Computed values

At the DFT (PBE) level, ordered W0.5Mo0.5N (space group P-3m1, no. 164) (under 4 GPa) shows an atomic volume of 10.0 Å3/atom. At the rVV10 level, Y2PF3 (space group Cmmm, no. 65) (under 6 GPa) shows an atomic volume of 22.2 Å3/atom. At the DFT (PBE) level, Sc2CS (space group P3m1, no. 156) shows an atomic volume of 20.0 Å3/atom. Measurements on unstrained SrCoO3 (Pm-3m) find a volume of 11.23 Å³/atom (diffraction). According to DFT (PBE), cubic strontium cobaltate ((001) in-plane biaxial strain of -0.8%) has an atomic volume of 11.2 Å3/atom. At the MACE-MPA-0 (machine-learned potential) level, VHI (space group P63/mmc) (at 4 GPa) shows an atomic volume of 21.2 Å3/atom. According to DFT (PBE), Li3Cr2Zn3 (space group P4mm) (+1.5% biaxial strain in the (001) plane) has an atomic volume of 15.9 Å3/atom. According to MACE-MPA-0 (machine-learned potential), NbTiN2 (space group P-6m2, no. 187) has an atomic volume of 10.2 Å3/atom. At the DFT-LDA level, Al3NP2 (space group P3m1) shows an atomic volume of 16.5 Å3/atom. According to PET-OMat-S (machine-learned potential), NaAgCl2 (space group R-3m, no. 166) has an atomic volume of 22.6 Å3/atom. Measurements on Pd (Fm-3m) find a volume of 14.75 Å³/atom (diffraction). According to rSCAN, face-centered cubic palladium has an atomic volume of 14.9 Å3/atom. According to PET-MAD-S 1.6 (machine-learned potential), ordered Ge0.5Si0.5O2 (space group Cc, no. 9) ((001) in-plane biaxial strain of -0.8%) has an atomic volume of 15.2 Å3/atom. According to DFT-LDA, TlCsBrF2 (space group Imm2, no. 44) has an atomic volume of 25.0 Å3/atom. According to DFT-LDA, Nb2Ni3Ag (space group R-3m) (remark: doubtful) has an atomic volume of 13.3 Å3/atom. According to DFT-LDA, Al12CuRu (space group Amm2, no. 38) (under 10 GPa) has an atomic volume of 14.1 Å3/atom. According to DFT (PBEsol), Si5C3Ge2 (space group Cm, no. 8) has an atomic volume of 13.8 Å3/atom. At the EAM (force field) level, PdPtNi2 (space group C2/m, no. 12) ((001) in-plane biaxial strain of -1%) shows an atomic volume of 12.7 Å3/atom.